DFT results

MnP-type nickel germanide, (100) facet, 8.0 Å thick film | PBEsol | work function φ: 4.7 eV
bcc molybdenum, (110) facet, 6.7 Å thick film | LDA | work function φ: 5.3 eV [experiment: work function = 4.95 eV ((110) face)]
Ba2 Cu3 Lu1 O6 in P4/mmm, #123, (101) facet, 10.9 Å thick film | PBEsol | work function φ: 3.5 eV
Al1 Cu5 in P2/m, #10, (001) facet, 12.6 Å thick film | PBE | work function φ: 4.9 eV
Ag1 Ba2 Sb1 in Fm-3m, #225, (110) facet, 5.8 Å thick film | PW91 (remark: doubtful) | work function φ: 2.6 eV
gallium (Ga), (010) surface slab, ~12 Å thick, outermost Ga replaced by As | PBE | work function φ: 4.6 eV
CoFe, (100) film, about 8 Å thick, with Pt for the outermost Fe | r²SCAN | work function φ: 4.8 eV
Nb1 O4 W1 in Cmmm, #65, (010) facet, 10.6 Å thick film | PBE | work function φ: 4.6 eV